GW (G0W0 from PBE) run on MgZn2O3 (P3m1, trigonal), P = 8 GPa finished: calculated minimum direct band gap = 2.890 eV [observed: MgZn2O3 (alloy, P63mc): band gap = 3.99 eV (film, optical transmission)]
MACE-MPA-0 (machine-learned potential) run on MgZnGe2O6 (R3) (remark: without LO-TO splitting) finished: maximum zone-center phonon frequency (no LO-TO splitting) = 651 cm-1
GGA-PBEsol run on Ta2NiSe5, sheet, using the Ta2NiS5 cell parameters finished: electron work function = 4.90 eV
MACE-MPA-0 (machine-learned potential) run on Mn2Rh3Ni3 (P-4m2, tetragonal) finished: min. optical phonon freq. at Γ (imag. as negative) = 120.9 cm-1
GGA-PBEsol run on cubic diamond (C) finished: VRH Poisson's ratio = 0.080, Vickers hardness predicted by an empirical model = 79.28 GPa, polycrystalline longitudinal sound velocity = 18.02 km s⁻¹, polycrystalline shear wave velocity = 12.17 km s⁻¹, Debye temperature ΘD from the average sound velocity = 2223 K [observed: Poisson's ratio = 0.07 (diamond, 298 K), Vickers hardness = 10000 kgf/mm², or 98.067 GPa (diamond, CVD diamond), longitudinal speed of sound = 18000 m/s (diamond, average value), transverse speed of sound = 12300 m/s (diamond), Debye temperature = 1860 K (diamond)]
SevenNet-0 (machine-learned potential) run on Mn3O4 (I4_1/amd, tetragonal), under biaxial strain of +1% in the (100) plane (remark: not the ground state) finished: average volume per atom = 12.1 Å^3/atom [observed: unstrained Mn3O4 (I41/amd): volume = 11.21 Å³/atom (diffraction)]
r²SCAN run on SiZr2TiO8 (P-4m2) (remark: doubtful: it includes the strain energy of another functional's geometry) finished: heat of formation = -3.11 eV/atom
GFN1-xTB (tight binding) run on Al4NPAs2 (Cm), +1.5% biaxial strain in the (001) plane finished: average volume per atom = 19.3 Å^3/atom
PET-OMAD-S (machine-learned potential) run on AlGa3P3N (R3m, rhombohedral) (remark: without LO-TO splitting) finished: maximum zone-center phonon frequency (no LO-TO splitting) = 554 cm-1
GGA-PBE run on InGaS2, sheet, +1% uniaxial strain along a shortest lattice vector finished: calculated minimum direct band gap = 1.907 eV
PET-OMAD-S (machine-learned potential) run on ZnSiN2 (R3m, rhombohedral) finished: stiffness matrix element C44 = 74.80 GPa
r²SCAN run on TiGeN2O (Cm) finished: d_min(O–first shell) = 1.760 angstrom, longest center-to-vertex distance in the O coordination polyhedron = 1.818 angstrom
GGA-PBEsol run on Ni3Sn4 (C2/m, monoclinic), under biaxial strain of +0.8% in the (010) plane finished: longest center-to-vertex distance in the Ni coordination polyhedron = 2.754 angstrom, out-of-plane strain normal to (010) = -0.802 %
MACE-MPA-0+D3(BJ) (machine-learned potential) run on Ba2SnPbO6 (Fm-3m, cubic) finished: G_VRH = 70.93 GPa, VRH Young's modulus = 179.9 GPa, stiffness matrix element C11 = 242.9 GPa, stiffness matrix element C12 = 72.32 GPa, stiffness matrix element C44 = 62.69 GPa, VRH Poisson's ratio = 0.268
GW (G0W0 from PBEsol) run on RbCl (Pm-3m), -2.4% biaxial strain in the (110) plane finished: calculated minimum direct band gap = 7.818 eV [observed: unstrained RbCl (Fm-3m): band gap = 8.3 eV]
r²SCAN run on Sc3Ti2N3O4 (I-4m2) finished: heat of formation = -2.47 eV/atom
GGA-PBE run on Mg6S5Te (P3m1, trigonal) finished: heat of formation = -1.32 eV/atom
CHGNet 0.3.0+D3(BJ) (machine-learned potential) run on GeSiN2O (Cm), -1% biaxial strain in the (001) plane finished: average volume per atom = 12.4 Å^3/atom
GGA-PBE run on TiBrCl (Imma, orthorhombic) (remark: doubtful) finished: electron effective mass = 1.41 m_e
PBE+D3(BJ) run on Mo2SeTe3 (P3m1), +1% uniaxial strain along [11-20] finished: min. optical phonon freq. at Γ (imag. as negative) = 30.41 cm-1
PET-OMAD-S (machine-learned potential) run on GaBAs2 (P-4m2, tetragonal) finished: G_VRH = 57.23 GPa, VRH Young's modulus = 142.3 GPa, stiffness matrix element C11 = 178.8 GPa, stiffness matrix element C12 = 34.10 GPa, stiffness matrix element C13 = 61.25 GPa, stiffness matrix element C33 = 161.8 GPa
PET-MAD-S 1.6+D3(BJ) (machine-learned potential) run on GeC (P3m1, trigonal) finished: stiffness matrix element C44 = 129.7 GPa, VRH Poisson's ratio = 0.178, Vickers hardness predicted by an empirical model = 22.76 GPa, polycrystalline longitudinal sound velocity = 8.041 km s⁻¹, polycrystalline shear wave velocity = 5.031 km s⁻¹, Debye temperature ΘD from the average sound velocity = 724.6 K
GGA-PBEsol run on ScBi2FeO6 (R3, rhombohedral), +0.75% uniaxial strain parallel to [0001] (remark: not the ground state) finished: min. optical phonon freq. at Γ (imag. as negative) = 82.93 cm-1
PET-OMat-S (machine-learned potential) run on SnS2 (Pa-3) finished: polycrystalline longitudinal sound velocity = 4.650 km s⁻¹, polycrystalline shear wave velocity = 2.170 km s⁻¹, Debye temperature ΘD from the average sound velocity = 260.3 K